DFT results

ScTaP2Cl2 (P2/m) | PBE+D3(BJ) | near-Fermi-level density of states (DOS, window half-width ≈ 0.2 eV) 0.309 states/eV per atom
monoclinic Cd4HgZnS6 (Cm, #8), under an applied pressure of 1 GPa | DFT (LDA) | harmonic mean of the directional hole effective masses 0.201 m_0
rhombohedral K4CdAs2 (R-3m, #166) | DFT-r2SCAN | calculated minimum direct band gap 1.060 eV
trigonal TaVN2 (P3m1, #156), under an applied pressure of 4.5 GPa | CHGNet 0.3.0 (machine-learned potential) | volume 11.7 Å^3/atom
monoclinic ordered Sn0.5Ge2.5N4 (Pm, #6) | PBE0@PBE | calculated minimum direct band gap 3.708 eV
monoclinic PtNi3GeSi3 (Pm, #6) | DFT-PBEsol | near-Fermi-level density of states (DOS, window half-width ≈ 0.2 eV) 0.307 states/eV per atom
WTeSe6 (R-3) | PET-OMAD-S (machine-learned potential) | elastic modulus C44 33.22 GPa | Hill-averaged Poisson ratio 0.333 | longitudinal acoustic velocity (polycrystalline average) 3.208 km s⁻¹ | aggregate shear-wave velocity V_S 1.605 km s⁻¹ | elastic Debye temperature θ_D 186.5 K
cubic ordered Sr0.5Ca0.5SnO3 (Fm-3m, #225), under an applied pressure of 5 GPa | DFT-PBE (remark: doubtful) | harmonic mean of the directional hole effective masses 1.011 m_0
InSbTe3, ultrathin sheet, isotropic in-plane strain of +1% | DFT-PBEsol | energy relative to the unstrained structure 1.398 meV/atom | mean in-plane 2D stress (positive = tensile) 0.731 N/m
defect chalcopyrite CdAl2S4 (I-4), -1% biaxial strain in the (110) plane | DFT-PBEsol | volume 21.8 Å^3/atom; vs experiment: unstrained CdAl2S4 (I-4): volume 22.82 Å³/atom (diffraction)
tetragonal ordered Zr0.5Ti0.5O2 (I-4m2, #119), (001)-plane biaxial strain: +1% | rigid-ion Morse (force field) | energy relative to the unstrained structure 3.205 meV/atom | avg. in-plane stress (+ = tension) 3.941 GPa
orthorhombic MgSnO2 (Imma, #74), -2.4% axial strain in the [010] direction | r²SCAN+D3(BJ) | lattice parameter along the a axis 5.449 Å | cell length b 5.391 Å | unit-cell edge length c 8.816 Å | ρ_calc 4.489 g/cm^3 | avg. NN distance r_NN 2.026 Å | minimum distance from Mg to its nearest neighbors 1.974 Å
monoclinic ordered Ge0.2Si0.8C (Cm, #8), under an applied pressure of 4 GPa | PBE+D3(BJ) (remark: doubtful) | m_e* 0.30 m_0
hexagonal CsTaS3 (P6_3mc, #186) | r²SCAN+rVV10 (remark: doubtful: it includes the strain energy of another functional's geometry) | enthalpy of formation -1.41 eV per atom
trigonal Sn3PtSe8 (P-3m1, #164), (0001)-plane biaxial strain: -1.6% | r²SCAN+rVV10 | lattice parameter along the a axis 3.741 Å | unit-cell edge length c 24.51 Å | ρ_calc 6.614 g/cm^3 | avg. NN distance r_NN 2.649 Å | minimum distance from Sn to its nearest neighbors 2.692 Å | maximum distance from Sn to its first-shell neighbors 2.693 Å
wurtzite CuCl (P63mc), -2% uniaxial strain along [1-100] | DFT-PBE | lattice parameter along the a axis 3.783 Å | unit-cell edge length c 6.371 Å | ρ_calc 4.102 g/cm^3 | avg. NN distance r_NN 2.333 Å | minimum distance from Cu to its nearest neighbors 2.333 Å | maximum distance from Cu to its first-shell neighbors 2.368 Å; vs experiment: unstrained CuCl (wurtzite, P63mc): a = 3.91, c = 6.42 Å (298 K); unstrained CuCl (zincblende, F-43m): density 4.136 g/cm³
anatase HfO2 | DFT-PBE (remark: doubtful) | energy relative to the fluorite phase -96.30 meV/atom
MoP (P-6m2), -0.8% uniaxial strain along [0001] | LDA (VWN) | near-Fermi-level density of states (DOS, window half-width ≈ 0.2 eV) 0.387 states/eV per atom | average Fermi velocity 6.272 10⁵ m/s
orthorhombic ordered K0.5Li0.5AuS (Amm2, #38), (001)-plane biaxial strain: +1.6% | r²SCAN+D3(BJ)-ATM | lowest optical phonon frequency at Γ (imaginary shown as negative) -171.9 cm-1
rhombohedral TiTaC2 (R3m, #160), (0001)-plane biaxial strain: +1% | PET-MAD-S 1.6 (machine-learned potential) | energy relative to the unstrained structure 2.933 meV/atom | avg. in-plane stress (+ = tension) 3.360 GPa
WSSe, ultrathin sheet, isotropic in-plane strain of -1.5% | GFN1-xTB (tight binding) | calculated energy gap 2.21 eV
tetragonal ordered SnSe0.2Te0.8 (I4/mmm, #139) | MACE-MPA-0 (machine-learned potential) | enthalpy of formation -0.32 eV per atom
HfTiTe4, sheet | DFT (LDA) (remark: doubtful) | E_vac − E_F 5.13 eV
rhombohedral Ba2F3Cl (R3m, #160) | SevenNet-0 (machine-learned potential) | elastic modulus C44 10.20 GPa | Hill-averaged Poisson ratio 0.312 | longitudinal acoustic velocity (polycrystalline average) 3.644 km s⁻¹ | aggregate shear-wave velocity V_S 1.907 km s⁻¹ | elastic Debye temperature θ_D 217.1 K